{"formula": "Ti₆NbAlC₄", "sg": "#187", "xc": "DFT-PBEsol", "atomic volume [Å³ per atom]": 12.5}
{"formula": "C₂BiO₃", "sg": "#12", "case": "-1.6% biaxial strain in the (100) plane", "xc": "HSE06+D3", "atomic volume [Å³ per atom]": 14.0}
{"formula": "TiNb₃", "sg": "#225", "xc": "DFT-PBEsol", "atomic volume [Å³ per atom]": 17.2}
{"formula": "Sr₃BiBr₃", "sg": "#221", "xc": "PET-MAD-S 1.6 (machine-learned potential)", "atomic volume [Å³ per atom]": 38.3}
{"formula": "In2Al5Sb7", "sg": "I-4m2", "xc": "DFT-r2SCAN", "atomic volume [Å³ per atom]": 31.0}
{"formula": "SrAg₅", "sg": "#191", "case": "+3% biaxial strain in the (11-20) plane", "xc": "DFT (LDA)", "atomic volume [Å³ per atom]": 20.7, "measured": "unstrained SrAg5 (P6/mmm): volume = 21.29 Å³/atom (diffraction)"}
{"formula": "BaZrN₂", "sg": "#129", "xc": "PET-OMat-S (machine-learned potential)", "atomic volume [Å³ per atom]": 18.6}
{"formula": "alpha-SnO", "sg": "#129", "case": "-1% uniaxial strain along [110]", "xc": "rVV10", "atomic volume [Å³ per atom]": 18.6, "measured": "unstrained SnO (P4/nmm): volume = 18.13 Å³/atom (296 K, diffraction)"}
{"formula": "D022 VNi₃", "sg": "#139", "case": "-0.8% uniaxial strain along [001]", "xc": "DFT-HSE06", "atomic volume [Å³ per atom]": 10.7, "measured": "unstrained VNi3 (I4/mmm): volume = 11.31 Å³/atom (diffraction)"}
{"formula": "AgScS₂", "sg": "#115", "xc": "vdW-DF", "atomic volume [Å³ per atom]": 26.0}
{"formula": "CaCdH2O2F2", "sg": "Pm", "xc": "DFT-PBEsol", "atomic volume [Å³ per atom]": 11.6}
{"formula": "Hg₅Cu", "sg": "#123", "xc": "r2SCAN+D4+SOC", "atomic volume [Å³ per atom]": 21.3}
{"formula": "Ru₂Ga₃", "sg": "#139", "xc": "SevenNet-l3i5 (machine-learned potential)", "atomic volume [Å³ per atom]": 14.3}
{"formula": "ZrTa₂TiB₄", "sg": "#25", "xc": "DFT-PBEsol", "atomic volume [Å³ per atom]": 11.4}
{"formula": "Lu₂AsTe", "sg": "#160", "xc": "r2SCAN+SOC", "atomic volume [Å³ per atom]": 25.1}
{"formula": "Ba₂PdPtH₈", "sg": "#12", "xc": "DFT-PBEsol", "atomic volume [Å³ per atom]": 13.6}
{"formula": "AgPS", "sg": "#62", "case": "+2.4% biaxial strain in the (001) plane", "xc": "DFT-PBEsol", "atomic volume [Å³ per atom]": 20.5}
{"formula": "In₂AlGaSe₄", "sg": "#5", "xc": "vdW-DF2", "atomic volume [Å³ per atom]": 32.6}
{"formula": "Mg₂LaZn₄", "sg": "#139", "xc": "DFT-PBEsol", "atomic volume [Å³ per atom]": 18.9}
{"formula": "VNb₂", "sg": "#139", "xc": "DFT (LDA)", "atomic volume [Å³ per atom]": 15.6}
{"formula": "tetragonal SrTiO₃", "sg": "#140", "xc": "r2SCAN+rVV10", "atomic volume [Å³ per atom]": 11.8, "measured": "volume = 11.84 Å³/atom (diffraction)"}
{"formula": "ordered ZnSe₀.₅S₀.₅", "sg": "#115", "xc": "PET-MAD-S 1.6 (machine-learned potential)", "atomic volume [Å³ per atom]": 21.1}
{"formula": "SiGeS₂Se₂", "sg": "#4", "xc": "PET-OMAD-S+D3(BJ) (machine-learned potential)", "atomic volume [Å³ per atom]": 22.9}
{"formula": "Nb₂H", "sg": "#12", "xc": "N12", "atomic volume [Å³ per atom]": 12.5}